Simulation summary

| formula | symmetry | system | functional | remark | result | experimental value |
|---|---|---|---|---|---|---|
| monoclinic Li2SO4 | - | uniaxially strained by -3% along [010] | PBE | - | longest O bond length in the first coordination shell 1.493 Å; avg. transverse strain εT 0.992 % | - |
| AsTe | Fm-3m | uniaxially strained by +2.4% along [111] | WC | - | calculated band gap 0.0 eV | - |
| La2CdSnO6 | P2_1/c | +1.2% shear deformation between [100] and [010] | PET-MAD-S 1.6 (machine-learned potential) | - | energy relative to the unstrained structure 0.357 meV/atom; stress in shear 0.663 GPa | - |
| Al3PAs2 | P3m1 | - | rSCAN | - | formation energy from the elements -0.7 eV/atom | - |
| alpha-AlF3 | R-3c | on the lattice of GaF3 | optB88-vdW | doubtful | directionally averaged hole effective mass (harmonic mean) 5.789 m0 | - |
| BN | F-43m | - | rev-vdW-DF2 | - | formation energy from the elements -1.4 eV/atom | formation enthalpy -266.8 kJ/mol (cubic (c-BN), 298 K, fluorine combustion calorimetry) |
| SnPtTe4 | C2/m | - | LDA | doubtful: it includes the strain energy of another functional's geometry | formation energy from the elements -0.3 eV/atom | - |
| Nb2O5 | Pmmn | - | BLYP | - | volume per atom 15 Å³/atom | Nb2O5 (C2/c): volume 11.91 Å³/atom (diffraction) |
| MoReS4 | P-6m2 | - | revPBE | doubtful: it includes the strain energy of another functional's geometry | formation energy from the elements -0.5 eV/atom | - |
| BaSb2 | C2/m | - | r2SCAN | doubtful: it includes the strain energy of another functional's geometry | formation energy from the elements -0.8 eV/atom | - |
| NaNdO2 | I41/amd | - | PBE | - | maximum site-projected spin moment 2.880 Bohr magnetons | - |
| 3R-MoS2 | R3m | P = 0.5 GPa | PBE0@PBE | - | calculated smallest direct gap 2.951 eV | - |
| Cs3ZnCl5 | I4/mcm | - | PBE | - | volume per atom 37 Å³/atom | volume 34.39 Å³/atom (292 K, diffraction) |
| CdSiAs2 | P3m1 | P = 3 GPa | PBEsol | - | calculated band gap 0.0 eV | CdSiAs2 (chalcopyrite, I-42d) at ambient pressure: band gap 1.55 eV (298 K, direct) |
| Mn3Cr3O8 | R-3m | - | vdW-DF-cx | not the ground state | magnetic moment per atom 1.6 μB per atom | - |
| PbZnSTe | R3m | - | HSE03 | - | calculated band gap 1.2 eV | - |
| 2H-AlN | - | uniaxially strained by +1.6% along [11-20] | PBEsol | - | length of lattice vector a 3.115 Å; c-axis length 4.966 Å; mass per unit volume 3.229 g/cm³; average nearest-neighbor distance 1.894 Å; d_min(N–first shell) 1.894 Å; longest N bond length in the first coordination shell 1.905 Å | unstrained AlN (wurtzite, P63mc): a = 3.111, c = 4.978 Å (298 K), density 3230 kg/m³ (300 K) |
| InB5N2Sb4 | P3m1 | - | WC | - | DOS within ~0.4 eV of EF 0.137 states/eV per atom | - |
| Be3CaO4 | I-42m | - | r2SCAN | - | average electron effective mass 0.50 m0 | - |
| NbVC2 | P4/mmm | - | PBEsol | - | DOS within ~0.2 eV of EF 0.505 states/eV per atom; average band velocity magnitude at EF 5.164 10⁵ m/s; G_VRH 216.9 GPa; aggregate Young's modulus Y (VRH) 529.5 GPa; C11 596.0 GPa; C12 226.2 GPa | - |
| InSe | - | sheet, -1.2% uniaxial strain in its plane, at right angles to a shortest lattice vector | PBE0@PBE | - | electron affinity (EA) 3.9 eV | - |
| NbTi3O8 | Pmm2 | - | MACE-MPA-0 (machine-learned potential) | - | K0 98 GPa | - |
| L12 LiAl3 | - | - | r2SCAN+D3(BJ)-ATM | without LO-TO splitting | maximum zone-center phonon frequency (no LO-TO splitting) 386 cm^-1 | - |
| SrZn2Sb2 | P-3m1 | -1.5% uniaxial strain along [11-20] | r2SCAN | - | volume per atom 27 Å³/atom | unstrained SrZn2Sb2 (P-3m1): volume 27.06 Å³/atom (diffraction) |
| PtS2 | P-3m1 | +1% uniaxial strain along [1-100] | PBE+D3(BJ) | without LO-TO splitting | maximum zone-center phonon frequency (no LO-TO splitting) 332 cm^-1 | PtS2 (P-3m1): highest zone-centre phonon 343 cm⁻¹ (film, Raman) |
| spinel CdCr2S4 | - | - | r2SCAN | without LO-TO splitting | maximum zone-center phonon frequency (no LO-TO splitting) 388 cm^-1 | highest zone-centre phonon 396 cm⁻¹ (cubic spinel, single crystal, Raman scattering) |
| Ba2LaTaO6 | C2/m | -2% (001) biaxial strain | PBEsol | - | longest O bond length in the first coordination shell 2.003 Å; lattice strain perpendicular to the (001) planes 2.086 % | - |
| hexagonal close-packed Rh | - | uniaxially strained by +1.6% along [11-20] | PBE | - | c-axis length 4.365 Å; mass per unit volume 12.04 g/cm³; average nearest-neighbor distance 2.692 Å; d_min(Rh–first shell) 2.692 Å; longest Rh bond length in the first coordination shell 2.768 Å; avg. transverse strain εT -0.440 % | unstrained Rh (fcc, Fm-3m): density 12.4 g/cm³ (293 K) |
| TaMoSSe3 | P3m1 | - | LDA | doubtful: it includes the strain energy of another functional's geometry | formation energy from the elements -0.8 eV/atom | - |
| AlGa3N4 | P3m1 | uniaxially strained by -1.5% along [11-20] | HSE06@PBE | - | calculated smallest direct gap 3.620 eV | AlGa3N4 (alloy, P63mc): band gap 3.95 eV (film, 106 nm, 300 K, spectroscopic ellipsometry) |
| CdHgZn3S5 | R3m | +1.6% (0001) biaxial strain | HSEsol | - | calculated band gap 1.7 eV | - |
| WSSe | - | two-dimensional crystal | PBE | doubtful | valence band maximum below the vacuum level 5.8 eV | - |